NdIr2 (Fd-3m): calculated and measured properties

### Lattice constant a
| source | value | notes |
|---|---|---|
| PBE0 | 7.624 Å | calculated |
| revPBE+D3 | 7.591 Å | calculated |
| DFT-PBE | 7.687 Å | calculated |
| DFT-PBEsol | 7.535 Å | calculated |
| optB86b-vdW | 7.643 Å | calculated |
| optB88-vdW | 7.694 Å | calculated |
| HSEsol | 7.562 Å | calculated |
| SCAN | 7.587 Å | calculated |
| DFT (LDA) | 7.547 Å | calculated |
| MS2 | 7.578 Å | calculated |
| DFT-r2SCAN | 7.645 Å | calculated |
| r2SCAN+rVV10 | 7.62 Å | calculated |
| vdW-DF3-opt2 | 7.64 Å | calculated |
| DFT-HSE06 | 7.619 Å | calculated |
| lab | 7.605 Å | C15 Cu2Mg type |

### Net moment
| source | value | notes |
|---|---|---|
| DFT-r2SCAN | 1.005 μB/atom | calculated |
| DFT-HSE06 | 1.048 μB/atom | calculated |
| AM05+U | 1.068 μB/atom | calculated |
| rMS-RPBEl | 1.001 μB/atom | calculated |
| MS-B86bl | 1.002 μB/atom | calculated |
| LDA+U | 1.095 μB/atom | calculated |
| PBEsol+SOC | 0.984 μB/atom | calculated |
| DFT-PBEsol | 0.985 μB/atom | calculated |
| DFT (LDA) | 0.996 μB/atom | calculated |
| lab | 0.49 μB | saturation moment per atom, cubic Laves |
| lab | 0.533 μB | saturation moment per atom, MgCu2 type, 0 K |

### Formation energy
| source | value | notes |
|---|---|---|
| BEEF-vdW, with its ensemble's spread | -0.715 eV/atom | calculated |
| DFT-HSE06 | -0.777 eV/atom | calculated |
| r2SCAN+rVV10, corrected for spin-orbit coupling | -0.784 eV/atom | calculated |
| vdW-DF3-opt2 | -0.72 eV/atom | calculated |
| DFT (LDA) | -0.685 eV/atom | calculated |
| DFT-PBE | -0.683 eV/atom | calculated |
| DFT-PBEsol | -0.675 eV/atom | calculated |
| vdW-DF2 | -0.815 eV/atom | calculated |
| DFT-r2SCAN | -0.775 eV/atom | calculated |
| rMS-RPBEl | -0.623 eV/atom | calculated |
| PBE0 | -0.803 eV/atom | calculated |
| r2SCAN+rVV10 | -0.765 eV/atom | calculated |
| revPBE | -0.678 eV/atom | calculated |
| MS-B86bl | -0.619 eV/atom | calculated |
| lab | -202.8 kJ/mol, or -0.7006 eV/atom | formation enthalpy, powder, direct synthesis calorimetry |
| lab | -203 kJ/mol, or -0.701 eV per atom | formation enthalpy, give or take 0.016, by direct synthesis calorimetry |

### Volume
| source | value | notes |
|---|---|---|
| DFT-PBEsol | 18.23 Å³/atom | calculated |
| BEEF-vdW | 19.16 Å³/atom | calculated |
| SCAN | 18.2 Å³/atom | calculated |
| DFT-r2SCAN | 18.64 Å³/atom | calculated |
| DFT (LDA) | 17.91 Å³/atom | calculated |
| revTPSS | 18.25 Å³/atom | calculated |
| PBE0 | 18.46 Å³/atom | calculated |
| vdW-DF2 | 20.62 Å³/atom | calculated |
| r2SCAN+D4 | 18.48 Å³/atom | calculated |
| MACE-MPA-0 (machine-learned potential) | 19.02 Å³/atom | calculated |
| r2SCAN0 | 18.3 Å³/atom | calculated |
| DFT-PBE | 18.96 Å³/atom | calculated |
| DFT-HSE06 | 18.36 Å³/atom | calculated |
| HSE06+D3 | 17.73 Å³/atom | calculated |
| lab | 18.33 Å³/atom | diffraction |